First-principles data

IrRhZnAl in F-43m
functional: hybrid DFT (HSE06)
average volume per atom: 13 Å³ per atom

YNiC2 in Amm2
functional: DFT (r2SCAN)
average volume per atom: 12 Å³ per atom

2H-GaCuO2 in P63/mmc
functional: DFT (r2SCAN)
average volume per atom: 11 Å³ per atom
measured: GaCuO2 (R-3m): volume 11.32 Å³/atom (diffraction)

MgFePt2 in P4/mmm
functional: DFT (r2SCAN)
average volume per atom: 15 Å³ per atom